| Formula | Symmetry | System | experiment | Theory | Volume [Å³/atom] |
|---|---|---|---|---|---|
| PbGePAs | R3m | - | - | PBE+D3(BJ) | 29 |
| ZnTe | P63mc | +1% uniaxial strain along [0001] | unstrained ZnTe (F-43m): volume 28.08 Å³/atom (diffraction) | PBEsol | 28 |
| BST50 | P4/mmm | at a pressure of 6 GPa | - | SevenNet-l3i5 (machine-learned potential) | 12 |
| copper | Fm-3m | - | volume 11.81 Å³/atom (diffraction) | PBE+D3(BJ) | 11 |
| cesium monoantimonide | P63/mmc | - | CsSb (P212121): volume 46.16 Å³/atom (diffraction) | r²SCAN | 75 |
| Cu-Al compound CuAl3 | Pm-3m | - | - | PBE | 15 |
| Mo-Al compound MoAl2 | Fm-3m | - | - | PBE | 19 |
| tetragonal calcium titanium oxide | I4/mcm | (001) in-plane biaxial strain of +1.2% | unstrained CaTiO3 (I4/mcm): volume 11.76 Å³/atom (298 K, diffraction) | r²SCAN | 11 |